| Crystal | Symmetry | Case | Theory | Remark | Result | experiment |
|---|---|---|---|---|---|---|
| YZr3N4 | Pm-3m | - | HSE | doubtful: it includes the strain energy of another functional's geometry | formation energy per atom -1.86 eV/atom | - |
| InGa2Sb3 | Imm2 | - | HSE | - | calculated band-gap energy 0.53 eV | - |
| RhCuAs | F-43m | - | vdW-DF2 | - | mean density of states in a window of roughly ±0.2 eV centred on EF 0.650 states/eV per atom; Fermi velocity averaged over the Fermi surface 5.982 10⁵ m/s | - |
| Sr3Ga2SnGe | Imm2 | - | SevenNet-l3i5 (machine-learned potential) | - | bulk modulus B0 35 GPa | - |
| Ba2N2Cl | C2/c | - | HSE | - | volume 23.7 Å3/atom | - |
| 6H-ZnS | - | at 4.5 gigapascals | GGA-PBEsol | - | static relative permittivity 8.4 | ZnS (F-43m) at ambient pressure: static permittivity 8.37 (300 K) |
| IrCo4 | R-3m | - | GGA-PBEsol | - | single-crystal elastic constant C13 123.6 GPa; single-crystal elastic constant C33 450.7 GPa; single-crystal elastic constant C44 109.3 GPa; maximum atom-resolved spin moment 1.734 μ_B; Poisson's ratio νH in the Hill approximation 0.276; speed of sound (longitudinal, polycrystalline) 5.811 km/s | - |
| Cu2ZrSTe2 | C2/m | - | HISS+SOC | - | calculated band-gap energy 0.93 eV | - |
| Ca3BrCl5 | Amm2 | - | optB88-vdW | - | effective mass of electrons 0.95 m_0 | - |
| ordered Sr0.5Ca0.5SnTe0.5S1.5 | Pm | - | GGA-PBEsol | - | softest optical mode frequency at q = 0 (negative if unstable) 35.21 cm^-1 | - |
| CaPbF6 | Fm-3m | at 2 gigapascals | SCAN+rVV10 | - | calculated band-gap energy 4.61 eV | - |
| ordered ScTe0.5S0.5 | R3m | (11-20) in-plane biaxial strain of +2% | DFT-LDA | - | Fermi velocity averaged over the Fermi surface 2.861 10⁵ m/s; strain energy 9.071 meV atom⁻¹; mean in-plane stress σ∥ (positive = tensile) 3.772 GPa | - |
| FrPbF3 | R3c | - | GGA-PBEsol | - | reciprocal of the direction-averaged inverse hole effective mass 0.447 m_0; modulus of rigidity (Hill average) 10.73 GPa; VRH-averaged elastic modulus E 29.42 GPa; single-crystal elastic constant C11 56.29 GPa; single-crystal elastic constant C12 38.30 GPa; single-crystal elastic constant C13 30.43 GPa | - |
| Nb2V3Al | R-3m | - | PET-OMat-S (machine-learned potential) | - | volume 15.4 Å3/atom | - |
| Zn3SnS4 | I-42m | - | HSE | - | calculated band-gap energy 1.74 eV | - |
| Sr2Ca2Sb2S | I4/mmm | - | HSE | without LO-TO splitting | highest Γ-point phonon frequency 407 cm^-1 | - |
| Zr2Pt2GeC | R3m | - | DFT-LDA | doubtful: it includes the strain energy of another functional's geometry | formation energy per atom -0.23 eV/atom | - |
| diamond-cubic Ge | - | at 3 gigapascals | GGA-PBEsol | - | κl,avg (300 K) 55.98 W/(m K); orientation-averaged phonon thermal conductivity at room temperature for isotopically pure material 62.89 W/(m K) | Ge (diamond, Fd-3m) at ambient pressure: thermal conductivity 0.59 W/(cm K) (298 K) |
| As5AlN3P3 | P3m1 | - | DFT-LDA | doubtful: it includes the strain energy of another functional's geometry | formation energy per atom 0.33 eV/atom | - |
| NiIn | P6/mmm | lattice fixed to that of CuIn | r²SCAN | - | magnetic moment 0.00 μB/atom | - |
| ordered In0.5Ga0.5MoO4 | P-3m1 | - | BLYP | - | volume 18.6 Å3/atom | - |
| SnHgSe2 | P63mc | - | sX-LDA | - | volume 30.2 Å3/atom | - |
| SrLiSb | P-6m2 | - | RPA@r2SCAN | - | formation energy per atom -1.01 eV/atom | - |
| ordered Rb2Te0.5Se0.5S2 | Cm | - | HSE | - | softest optical mode frequency at q = 0 (negative if unstable) 41.82 cm^-1 | - |